First-principles data

- MgLa14Bi (P4/mmm), neutral Mg-on-La antisite (site 5 of 5), 32-atom cell: hybrid DFT (HSE06) (remark: doubtful: the cells may differ in a second way, such as a distortion that only some of them made, so their differences needn't come from the stated change) density of states within about 0.4 eV of the Fermi level 1.055 states/eV per atom
- Y8As4P3S (R-3m), Se substituting for P, sublattice concentration 1/6: hybrid DFT (HSE06) density of states within about 0.4 eV of the Fermi level 0.171 states/eV per atom
- SnGe4S2Te3 (Cm), neutral Ge monovacancy (site 1 of 4), 30-atom host supercell, chemical potentials taken from the elemental phases: DFT (PBEsol) formation energy 0.33 eV
- MgZnTe2 (I-42d), (110) surface, 15.5 Å film: DFT (PBEsol) ionization potential 5.49 eV
- wolframite-type scandium orthotantalate, Hf substituting for Ta, 12.5% Hf doping: OFR2 net spin moment of the cell 0.997 μB, largest spin moment on one atom 0.119 μB
- Mg3Y2Co2 (Cmmm), (100) surface plane, 9.3-Å-thick slab: hybrid DFT (HSE06) computed band gap 0.00 eV
- TaW2MoP4 (P-6m2), (11-20) surface, 8.1 Å film: optB88-vdW work function 4.80 eV
- MgZn2O3 (P3m1): hybrid DFT (HSE06) computed widest gap near the Fermi level 2.952 eV, computed gap between filled and empty levels 2.952 eV [expt.: MgZn2O3 (alloy, P63mc): band gap 3.99 eV (film, optical transmission)]